Task: estimate the r²SCAN+rVV10 result for BaAsN [C2/m, no. 12].
Answer: nearest neighbours (N–N) 1.12 Å, nearest neighbours (As–As) 2.44 Å and nearest neighbours (Ba–N) 2.87 Å

Task: estimate the r²SCAN+rVV10 result for K6AlP3 [P21/m, no. 11].
Answer: field gradient Vzz (Al) 5.33 ×10²¹ V/m², field gradient's asymmetry (Al) 0.17, quadrupole coupling size (Al) 18.9 MHz and highest NQR line (Al) 5.64 MHz

Q: What does HSE06 give for YAs2O4Cl [P4212, no. 90]?
A: The computed band gap is 4.3 eV.

Q: What does r²SCAN+rVV10 give for CsTcH2Br8 [P-1, no. 2]?
A: The volume is 28 Å³ per atom.

Q: What does r²SCAN give for Zr2Zn16Al [R3m, no. 160]?
A: The interband ε2 (3 eV) is 32 and the interband ε2 (5 eV) is 6.6.

Q: What does r²SCAN shifted to the HSE06 gap give for K2CuCl2F2 [Cmce, no. 64]?
A: The refractive index at 589 nm (along a) is 1.68, the refractive index at 589 nm (along b) is 1.60 and the refractive index at 589 nm (along c) is 1.60.

Q: What does HSE06 give for C14H13N3O4S [P-1, no. 2]?
A: The computed band gap is 2.8 eV.

Q: What does r²SCAN give for TaO2 [I41/a, no. 88]?
A: The r2SCAN gap without the coupling is 0.69 eV.
In the lab, TaO2 (P42/mnm) shows a band gap of 0.3 eV (film, spectroscopic ellipsometry).

Q: What does r²SCAN give for NbCo [Pnma, no. 62]?
A: The volume is 14 Å³ per atom.

Task: estimate the r²SCAN+U result for AgV6O15 [Cm].
Answer: formation energy -2.2 eV per atom

Q: What does r²SCAN+rVV10 give for Y3BiTe2 [Immm, no. 71]?
A: The permittivity at 633 nm (ε1) is 4.8 and the permittivity at 633 nm (ε2) is 4.2.

Q: What does r²SCAN give for LaCoSn [C2/m, no. 12]?
A: The sizes of spin moments (with spin-orbit coupling, Co) is 0.77 μB.